{"formula": "orthorhombic ZnICl", "sg": "Pna21", "xc": "DFT (r2SCAN)", "r2SCAN electronic dielectric constant": 3.30}
{"formula": "tetragonal Sr2TiO4", "sg": "P4/mmm", "xc": "DFT (r2SCAN)", "r2SCAN electronic dielectric constant": 4.62, "observed": "Sr2TiO4 (I4/mmm): electronic permittivity = 4.5 (powder, infrared reflectivity fit)"}
{"formula": "orthorhombic ZnIBr", "sg": "I212121", "xc": "DFT (r2SCAN)", "r2SCAN electronic dielectric constant": 3.82}
{"formula": "monoclinic Sr5Mg6Hg4P10", "sg": "C2/m", "xc": "DFT (r2SCAN)", "r2SCAN electronic dielectric constant": 9.18}
{"formula": "monoclinic Ca4MgSi2N6", "sg": "C2/m", "xc": "DFT (r2SCAN)", "r2SCAN electronic dielectric constant": 4.69}
{"formula": "LuCl3", "sg": "P63/m", "xc": "DFT (r2SCAN)", "r2SCAN electronic dielectric constant": 3.46}
{"formula": "ilmenite-type ZnSiO3", "sg": "R-3", "xc": "DFT (r2SCAN)", "r2SCAN electronic dielectric constant": 3.54}
{"formula": "rhombohedral NaLaSe2", "sg": "R-3m", "xc": "DFT (r2SCAN)", "r2SCAN electronic dielectric constant": 5.29}
{"formula": "monoclinic CaAlSiN3", "sg": "Cc", "xc": "DFT (r2SCAN)", "r2SCAN electronic dielectric constant": 4.40}
{"formula": "trigonal CaZn2N2", "sg": "P-3m1", "xc": "DFT (r2SCAN)", "r2SCAN electronic dielectric constant": 7.01}
{"formula": "cubic Zn(NO3)2", "sg": "Pa-3", "xc": "DFT (r2SCAN)", "r2SCAN electronic dielectric constant": 2.70}
{"formula": "rhombohedral Li8ZrO6", "sg": "R-3", "xc": "DFT (r2SCAN)", "r2SCAN electronic dielectric constant": 3.20}
{"formula": "CsGeICl2", "sg": "Cm", "xc": "DFT (r2SCAN)", "r2SCAN electronic dielectric constant": 5.52}
{"formula": "tetragonal SrCu2O2", "sg": "I41/amd", "xc": "DFT (r2SCAN)", "r2SCAN electronic dielectric constant": 5.56}
{"formula": "trigonal Rb2Ga2As2O7", "sg": "P-3m1", "xc": "DFT (r2SCAN)", "r2SCAN electronic dielectric constant": 2.80}
{"formula": "rhombohedral BaSrNH", "sg": "R3m", "xc": "DFT (r2SCAN)", "r2SCAN electronic dielectric constant": 5.71}
{"formula": "α-Al2O3", "sg": "R-3c", "xc": "DFT (r2SCAN)", "r2SCAN electronic dielectric constant": 3.06, "observed": "electronic permittivity = 3.1 (single crystal, 300 K)"}
{"formula": "YBi2O3Cl3", "sg": "C2/m", "xc": "DFT (r2SCAN)", "r2SCAN electronic dielectric constant": 4.80}
{"formula": "triclinic ReSi2O3(PO4)3", "sg": "P-1", "xc": "DFT (r2SCAN)", "r2SCAN electronic dielectric constant": 2.73}
{"formula": "trigonal Ca2GaSeBr5", "sg": "P3m1", "xc": "DFT (r2SCAN)", "r2SCAN electronic dielectric constant": 3.72}
{"formula": "orthorhombic AlI3", "sg": "Pnma", "xc": "DFT (r2SCAN)", "r2SCAN electronic dielectric constant": 3.78}
{"formula": "cubic K2RhInH6", "sg": "Fm-3m", "xc": "DFT (r2SCAN)", "r2SCAN electronic dielectric constant": 13.02}
{"formula": "zincblende CdSe", "xc": "DFT (r2SCAN)", "r2SCAN electronic dielectric constant": 6.53, "observed": "CdSe (wurtzite, P63mc): electronic permittivity = 6.1 (averaged)"}
{"formula": "orthorhombic PbTiO3", "sg": "Amm2", "xc": "DFT (r2SCAN)", "r2SCAN electronic dielectric constant": 6.40, "observed": "PbTiO3 (P4mm): electronic permittivity = 6.25"}
{"formula": "hexagonal KBeSb", "sg": "P-6m2", "xc": "DFT (r2SCAN)", "r2SCAN electronic dielectric constant": 6.89}
{"formula": "tetragonal B2O3", "sg": "P41212", "xc": "DFT (r2SCAN)", "r2SCAN electronic dielectric constant": 2.45}
{"formula": "hexagonal NaI2F", "sg": "P-6m2", "xc": "DFT (r2SCAN)", "r2SCAN electronic dielectric constant": 3.66}
{"formula": "rhombohedral CaMgHf2N4", "sg": "R-3m", "xc": "DFT (r2SCAN)", "r2SCAN electronic dielectric constant": 7.64}
{"formula": "monoclinic InSiHS", "sg": "P21/m", "xc": "DFT (r2SCAN)", "r2SCAN electronic dielectric constant": 5.76}
{"formula": "rhombohedral Cs4Br9Cl3", "sg": "R3m", "xc": "DFT (r2SCAN)", "r2SCAN electronic dielectric constant": 3.56}
{"formula": "columbite CaNb2O6", "xc": "DFT (r2SCAN)", "r2SCAN electronic dielectric constant": 4.41}
{"formula": "chalcopyrite-type CuPN2", "xc": "DFT (r2SCAN)", "r2SCAN electronic dielectric constant": 6.07}